Calculated properties

1. CaZn5As4 in #164: PBEsol average volume per atom 19 Å³/atom
2. V10FeCo in I4/mmm, on the lattice of Nb10FeCo: PBEsol (remark: doubtful) magnetization M 0.0 μB per atom
3. Co2Si in #225: r²SCAN E_f -0.1 eV per atom; vs experiment: Co2Si (Co2Si type, orthorhombic, Pnma): formation enthalpy = -27.6 kcal/mol
4. PdTeSe in Pmn21: PBEsol E_f -0.3 eV per atom
5. Mn2CoGe in #123, +1.5% biaxial strain in the (001) plane: rVV10 magnetization M 1.3 μB per atom; vs experiment: unstrained Mn2CoGe (F-43m): saturation moment per atom = 0.7475 μB (polycrystal, 5 K, SQUID)
6. paraelectric thiourea (CH4N2S), at 8 GPa: DD-r2SCANH computed minimum direct band gap 5.086 eV
7. Mn4SSe3 in #38: r²SCAN (remark: not the ground state) maximum local spin moment 4.499 μB
8. Fe3Ir2PdNi6 in #25: MACE-MPA-0 (machine-learned potential) average volume per atom 12 Å³/atom
9. In2Al4As3P3 in P3m1, +0.75% biaxial strain in the (0001) plane: GLLB-SC computed minimum direct band gap 2.010 eV
10. In in #139: PBEsol density of states N(E) averaged over approximately EF ± 0.4 eV 0.430 states/eV per atom
11. Au8Zn2Al in #12: HISS computed energy gap 0.0 eV
12. La6Al2NO in #225, -1% biaxial strain in the (110) plane: r²SCAN mass density 5.949 g/cm³, mean nearest-neighbor separation 2.711 angstrom, minimum first-shell coordination distance d_min of O 2.523 angstrom, distance from O to its farthest first-shell neighbor 2.548 angstrom, strain perpendicular to the (110) plane 0.669 %